At the DFT-LDA level, Al3ZnPt4Ce2 in P-4m2, No. 115 shows a magnetization M of 0.07 Bohr magnetons per atom.

At the HSE level, Al6NiRh5 in Cmmm, No. 65 shows a theoretical energy gap of 0.00 eV.

According to HSE06+BSE, SO2 in P21, No. 4 (at 1 gigapascals) has a lowest direct exciton binding energy of 3.395 eV and a first bright exciton energy EX of 1.439 eV.

At the MACE-MPA-0 (machine-learned potential) level, Ga2InSc2N5 in R3m, No. 160 (at 3 gigapascals) shows a cell volume per atom of 10.9 A^3/atom.

At the GGA-PBEsol level, GaMn3Hf2 in R-3m, No. 166 shows an E_form of -0.34 eV/atom.

At the PBEsol+DMFT level, Al2Mn in P4/mmm, No. 123 (in the MnGa2 lattice) shows a theoretical energy gap of 0.00 eV.

According to GLLB-SC, BiO2 in C2/c, No. 15 has a theoretical energy gap of 2.21 eV. As measured, it has an optical gap of 2.0 eV (at an unstated temperature).

At the SevenNet-0 (machine-learned potential) level, NbNaCs2OH5 in I4mm, No. 107 shows an E_form of -0.49 eV/atom.

According to r²SCAN, monoclinic ZrO2 in P21/c (-4.5% uniaxial strain along [001], other dimensions held) has an effective mass of electrons of 1.62 mₑ.

According to PET-MAD-S 1.6 (machine-learned potential), a 2D sheet of SnZrSe4 (ε_biax = +0.5% in plane) has an energy relative to the unstrained structure of 0.505 meV/atom and a mean in-plane 2D stress (positive = tensile) of 0.376 N/m.

At the GGA-PBEsol level, SnPdGd in P-62m, No. 189 shows an E_form of -0.98 eV/atom.

According to MACE-MPA-0+D3(BJ) (machine-learned potential), Bi3ScSb2Se9 in P3m1, No. 156 has an E_form of -0.60 eV/atom.

At the PET-OMat-S (machine-learned potential) level, Mo10W in C2/m, No. 12 shows a Hill shear modulus of 114.0 GPa, a Young's modulus (Voigt–Reuss–Hill average) of 297.0 GPa, a νH of 0.303, a vL (polycrystal) of 6.079 km s⁻¹, a polycrystalline shear wave velocity of 3.232 km s⁻¹ and an elastic Debye temperature θD of 428.3 K.

According to PET-MAD-S 1.6 (machine-learned potential), Ag3AlF8 in C222 (+1% uniaxial strain along [100]) has a cell volume per atom of 15.3 A^3/atom.

At the r²SCAN+rVV10 level, Sn2As2Se5 in P-3m1, No. 164 (P-3m1 site ordering, fraction of unlike pairs = 29%) shows a lattice parameter along the a axis of 3.959 angstrom, a c of 16.30 angstrom, a theoretical density of 5.868 g/cm3 and an average nearest-neighbour interatomic distance of 2.792 angstrom.

According to SevenNet-0 (machine-learned potential), Y12InSn3 in P4/mmm has a bulk modulus B of 51 GPa.

At the SCAN level, Ca2MoAgO6 in C2/m shows a N(E) within ~0.2 eV of EF of 0.351 states/eV per atom.

At the MACE-MPA-0 (machine-learned potential) level, Nb2Se5 in Pmma, No. 51 shows a lowest zone-center optical phonon frequency (negative if imaginary) of -52.99 cm^-1.

According to r²SCAN+rVV10, PbV4C2As in P-6m2, No. 187 (in the V4GaC2As lattice) has a theoretical energy gap of 0.00 eV.

According to GGA-PBEsol, GaNaGeSe4 in I-4, No. 82 has an effective mass of electrons of 0.60 mₑ.

According to SevenNet-0 (machine-learned potential), C16 CuAl2 has an E_form of -0.17 eV/atom. Experimentally, CuAl2 (I4/mcm) has a formation enthalpy of -9.75 kcal/mol (298 K).

At the r²SCAN level, TaS in P63/mmc shows a bulk modulus B of 209 GPa.

According to LAK, Ca4Mg2As2BiSb in Cm, No. 8 has a harmonic average of the effective mass of holes over crystal directions of 0.412 mₑ.

At the GGA-PBEsol level, Pb7SSe5Te in R3m, No. 160 shows a cell volume per atom of 28.7 A^3/atom.